Calculated properties

Rh₂YGe₂ (space group I4/mmm, No. 139)
functional: LDA
DOS near EF (about ±0.2 eV): 0.468 states/eV per atom

Bi₂VBa (space group I4/mmm, No. 139)
functional: LDA
DOS near EF (about ±0.2 eV): 0.971 states/eV per atom
maximum atom-resolved spin moment: 2.048 μB

NbVO₄ (space group Cmmm, No. 65), uniaxial [100] strain of -4.5%
functional: BLYP
DOS near EF (about ±0.2 eV): 0.655 states/eV per atom
spin polarization near the Fermi level: 85.50 %
maximum atom-resolved spin moment: 1.571 μB

B2 LaAg
functional: PBE
DOS near EF (about ±0.2 eV): 1.095 states/eV per atom
mean Fermi velocity ⟨vF⟩: 4.436 10⁵ m/s
isotropically averaged Drude plasma energy: 4.866 eV
orientationally averaged ρλ figure of merit: 11.15 10⁻¹⁶ Ω m²

GaAgLa₂ (space group P4/mmm, No. 123), pressurized to 6 GPa
functional: PBEsol
DOS near EF (about ±0.2 eV): 0.848 states/eV per atom

AuCu3-type YSn3 (space group Pm-3m), -2.4% uniaxial strain along [111]
functional: PBEsol
remark: doubtful
DOS near EF (about ±0.2 eV): 0.484 states/eV per atom

AlCoRhTi (space group P4mm, No. 99)
functional: PBE
DOS near EF (about ±0.2 eV): 0.656 states/eV per atom
mean Fermi velocity ⟨vF⟩: 2.606 10⁵ m/s
isotropically averaged Drude plasma energy: 3.233 eV
in-plane Drude plasma frequency: 3.662 eV
orientationally averaged ρλ figure of merit: 14.73 10⁻¹⁶ Ω m²
(ρλ)_ab: 11.33 10⁻¹⁶ Ω m²

AlMo₂WN₄ (space group Cm, No. 8), +1.5% isotropic strain within the (001) plane
functional: PBE
DOS near EF (about ±0.2 eV): 0.365 states/eV per atom
ΔE vs. the undeformed cell: 3.828 meV atom⁻¹
half-trace of the in-plane stress tensor (compression negative): 3.249 GPa

ordered PbGe₀.₅Sn₀.₅ (space group P3m1, No. 156)
functional: LAK
DOS near EF (about ±0.2 eV): 0.569 states/eV per atom
mean Fermi velocity ⟨vF⟩: 6.264 10⁵ m/s

ZnSn₂CuO₄ (space group P4mm, No. 99), pressurized to 1.5 GPa
functional: MS2
DOS near EF (about ±0.2 eV): 0.204 states/eV per atom

GaIn₂As₂Sb (space group P3m1, No. 156), under +5.4% shear between [1-100] and [0001]
functional: PBEsol
DOS near EF (about ±0.2 eV): 0.063 states/eV per atom
ΔE vs. the undeformed cell: 5.703 meV atom⁻¹
shearing stress: 1.174 GPa

V₆PN₂ (space group P-31m, No. 162), under +4.5% shear between [11-20] and [1-100]
functional: PBE
DOS near EF (about ±0.2 eV): 0.735 states/eV per atom

hcp Ir (space group P63/mmc)
functional: PBE
DOS near EF (about ±0.2 eV): 1.140 states/eV per atom
mean Fermi velocity ⟨vF⟩: 5.725 10⁵ m/s

HfTiN2 (space group P4/nmm), on the lattice of HfScN2
functional: r2SCAN
DOS near EF (about ±0.2 eV): 0.398 states/eV per atom

PtFe₃B₂ (space group Fmm2, No. 42), lattice fixed to that of Fe₃NiB₂
functional: PBEsol
DOS near EF (about ±0.2 eV): 0.758 states/eV per atom
spin polarization near the Fermi level: -27.19 %
maximum atom-resolved spin moment: 1.772 μB

tetragonal Nb₄N₃, -2.4% isotropic strain within the (001) plane
functional: PBEsol
DOS near EF (about ±0.2 eV): 0.389 states/eV per atom
ΔE vs. the undeformed cell: 33.72 meV atom⁻¹
half-trace of the in-plane stress tensor (compression negative): -20.28 GPa

fcc Fe (space group Fm-3m, No. 225)
functional: PBE
remark: not the ground state
DOS near EF (about ±0.2 eV): 1.473 states/eV per atom
mean Fermi velocity ⟨vF⟩: 3.736 10⁵ m/s
spin polarization near the Fermi level: 15.13 %
G_Hill: 141.9 GPa
VRH Young's modulus: 348.7 GPa
elastic stiffness constant C11: 341.4 GPa
lab value: Young's modulus 120 GPa (austenite (fcc), 1185 K, dynamic technique), C11 154 GPa (γ (fcc), single crystal, 1428 K, adiabatic, approximate); Fe (Im-3m): shear modulus 82 GPa (polycrystal, electrolytic)

ordered CuGa₁.₅Al₁.₅ (space group P-4m2, No. 115)
functional: PBE
DOS near EF (about ±0.2 eV): 0.329 states/eV per atom

NiSi (space group Pmmn, No. 59), uniaxial [010] strain of +2.4%
functional: PW91
DOS near EF (about ±0.2 eV): 0.287 states/eV per atom
mean Fermi velocity ⟨vF⟩: 5.689 10⁵ m/s

MnSe (space group P6₃/mmc, No. 194)
functional: PBEsol
remark: not the ground state
DOS near EF (about ±0.2 eV): 0.802 states/eV per atom
mean Fermi velocity ⟨vF⟩: 3.925 10⁵ m/s
spin polarization near the Fermi level: -11.80 %
maximum atom-resolved spin moment: 3.428 μB

Ge₇C (space group P3m1, No. 156), -1.6% isotropic strain within the (0001) plane
functional: r2SCAN
remark: doubtful: the k-mesh, or the interpolation on it, may be too coarse
DOS near EF (about ±0.2 eV): 0.068 states/eV per atom

BaMn2Bi2 (space group I4/mmm)
functional: WC
remark: not the ground state
DOS near EF (about ±0.2 eV): 0.938 states/eV per atom
spin polarization near the Fermi level: -45.81 %
maximum atom-resolved spin moment: 3.548 μB
lab value: ordered moment 3.83 μB (for Mn, at 4 K, by neutron diffraction, on a single crystal)

Ag2PbGeO4 (space group P-3m1), at 2 GPa
functional: PBE+D3(BJ)
DOS near EF (about ±0.2 eV): 0.360 states/eV per atom

RhBaSrO₄ (space group I4mm, No. 107), -1.2% isotropic strain within the (001) plane
functional: PBEsol
remark: doubtful
DOS near EF (about ±0.2 eV): 0.502 states/eV per atom
spin polarization near the Fermi level: -26.38 %
maximum atom-resolved spin moment: 0.517 μB

Ge₂C₃ (space group R3m, No. 160), (0001) plane strained biaxially by -3%, remaining dimensions unchanged
functional: GFN1-xTB (tight binding)
DOS near EF (about ±0.2 eV): 0.173 states/eV per atom
ΔE vs. the undeformed cell: 29.89 meV atom⁻¹
half-trace of the in-plane stress tensor (compression negative): -15.16 GPa

PtSnSe₄ (space group P2/m, No. 10), -0.5% isotropic strain within the (100) plane
functional: rev-vdW-DF2
DOS near EF (about ±0.2 eV): 0.085 states/eV per atom
ΔE vs. the undeformed cell: 0.423 meV atom⁻¹
half-trace of the in-plane stress tensor (compression negative): -0.599 GPa

ordered Si₁.₅Ge₀.₅C (space group P3m1, No. 156)
functional: r2SCAN
DOS near EF (about ±0.2 eV): 0.159 states/eV per atom

tetragonal CrB (space group I41/amd)
functional: r2SCAN
DOS near EF (about ±0.2 eV): 0.497 states/eV per atom

CuCaP (space group P6₃/mmc, No. 194), uniaxial [0001] strain of +1.5%
functional: PBEsol
DOS near EF (about ±0.2 eV): 0.182 states/eV per atom
ΔE vs. the undeformed cell: 1.217 meV atom⁻¹
uniaxial stress σ (positive in tension): 1.265 GPa

hexagonal VSi₂
functional: PBE
DOS near EF (about ±0.2 eV): 0.587 states/eV per atom
G_Hill: 148.4 GPa
VRH Young's modulus: 347.0 GPa
energy per atom referenced to the P6222 structure: 0.00 meV atom⁻¹
polycrystalline Poisson's ratio ν (Hill average): 0.169
polycrystalline longitudinal sound velocity: 8.960 km s⁻¹
lab value: shear modulus 147.9 GPa (single crystal, Hill average of measured single-crystal elastic constants), Young's modulus 342.6 GPa (single crystal, Hill average of measured single-crystal elastic constants), Poisson's ratio 0.158 (single crystal, Hill average of measured single-crystal elastic constants), longitudinal speed of sound 8.757 km/s (ultrasonic)

ordered Sn₁.₅Ge₂.₅C (space group Imm2, No. 44), +3% isotropic strain within the (001) plane
functional: PBE
remark: doubtful: the k-mesh, or the interpolation on it, may be too coarse
DOS near EF (about ±0.2 eV): 0.204 states/eV per atom

Pd₅Co₂Pt (space group Pm, No. 6)
functional: PBEsol
DOS near EF (about ±0.2 eV): 1.079 states/eV per atom
spin polarization near the Fermi level: -55.19 %
maximum atom-resolved spin moment: 2.034 μB